Simulation summary

Q: What does DFT-PBE give for Ni8GeSi7 in Pm (+4.5% strain along the [100] axis, no transverse cell relaxation)?
A: The mean nearest-neighbour distance is 2.329 Å, the shortest Si nearest-neighbour distance is 2.312 Å and the first-shell Si bond distance (max.) is 2.797 Å.

Q: What does rev-vdW-DF2 give for ZrSi2N4 in R3m (remark: doubtful)?
A: The mh* (harmonic average over directions) is 0.945 m_e.

Task: estimate the PET-OMat-S (machine-learned potential) result for RuCoNiSi6 in I4mm.
Answer: Hill-averaged shear modulus GH 45.69 GPa, Young's modulus E in the Hill approximation 124.4 GPa, c11 196.3 GPa, c12 105.4 GPa, c13 137.8 GPa and c33 199.6 GPa

Q: What does DFT-PBE give for Ti3AlN4 in C2/m?
A: The average distance from the Ti site to its 6 nearest neighbors is 2.129 Å.

Task: estimate the DFT-PBE result for wurtzite InSb ((11-20) biaxial strain, ε = +3.6%).
Answer: lattice parameter c 7.946 Å, density 5.179 g/cc, mean nearest-neighbour distance 2.889 Å, shortest Sb nearest-neighbour distance 2.889 Å, first-shell Sb bond distance (max.) 2.946 Å and lattice strain perpendicular to the (11-20) planes -2.072 %
Experiment gives InSb (P63mc) a = 4.571, c = 7.522 Å (nanostructure, X-ray diffraction). Experiment gives unstrained InSb (F-43m) a density of 5.76 g/cm³ (single crystal).

Task: estimate the PET-OMat-S (machine-learned potential) result for TiNbCN in R3m.
Answer: mean atomic volume 10.6 Å3/atom

Task: estimate the RPBE result for Au3In3N2Sb2 in P4mm (at 1 GPa).
Answer: density of electronic states g(E) within roughly 0.2 eV on either side of the Fermi level 0.463 states/eV per atom

Task: estimate the PBE+D3 result for MgPbGe2N4 in Cm (at 7.5 GPa).
Answer: computed electronic band gap 1.08 eV